Calculated properties

| Formula | Space group | Case | measured | Theory | Result |
|---|---|---|---|---|---|
| Ba$_{2}$Al$_{4}$Si$_{3}$Sn | P$\bar{4}$m2 | - | - | revTPSS | energy of formation -0.27 eV per atom |
| tetragonal Heusler Rh$_{2}$CoSb | - | - | saturation moment per atom 0.65 μB (tetragonal D0_22 Heusler, single crystal, 2 K, magnetometry) | LDA | net moment 0.51 μB per atom |
| SrCuO$_{6}$I | P312 | -0.75% uniaxial strain along [1-100] | - | HISS | largest spin moment on one atom 1.156 μB; energy relative to the unstrained cell 0.394 meV/atom; uniaxial stress, positive in tension -1.286 GPa |
| HfNb$_{2}$VN$_{4}$ | P3m1 | - | - | PET-OMat-S (machine-learned potential) | elastic constant C44 103.2 GPa; Poisson's ratio (Hill average) 0.298; longitudinal speed of sound in a polycrystal 7.161 km/s; transverse speed of sound in a polycrystal 3.839 km/s; elastic Debye temperature 582.1 K |
| Ti$_{2}$Mo$_{2}$C$_{3}$ | C2/m | - | - | r2SCAN | density of states within about 0.2 eV of the Fermi level 0.362 states/eV per atom |
| L10 VIr | P4/mmm | +3.6% shear strain between [110] and [001] | - | PBEsol+D3(BJ)-ATM | lowest optical phonon at the zone centre (negative if imaginary) 179.3 cm⁻¹ |
| Cs$_{2}$SrCdCl$_{6}$ | Fm$\bar{3}$m | -0.8% biaxial strain in the (110) plane | - | mBEEF | calculated band gap 5.02 eV |
| Ba$_{2}$SrW$_{2}$O$_{9}$ | R$\bar{3}$m | +2.25% shear strain between [1-100] and [0001] | - | SCAN0 | calculated smallest direct gap 5.136 eV |
| Rb$_{3}$K$_{3}$Hg$_{3}$Te$_{2}$Se | Imm2 | - | - | r2SCAN | energy of formation -0.91 eV per atom |
| ZnRuAs | P$\bar{6}$2m | - | - | SCAN | density of states within about 0.2 eV of the Fermi level 0.369 states/eV per atom |
| NbFeAs | F$\bar{4}$3m | - | - | PBEsol | bulk modulus 209 GPa |
| Mg$_{4}$CuGa | I422 | +3% biaxial strain in the (100) plane | - | HSE03 | volume 19.8 Å³ per atom |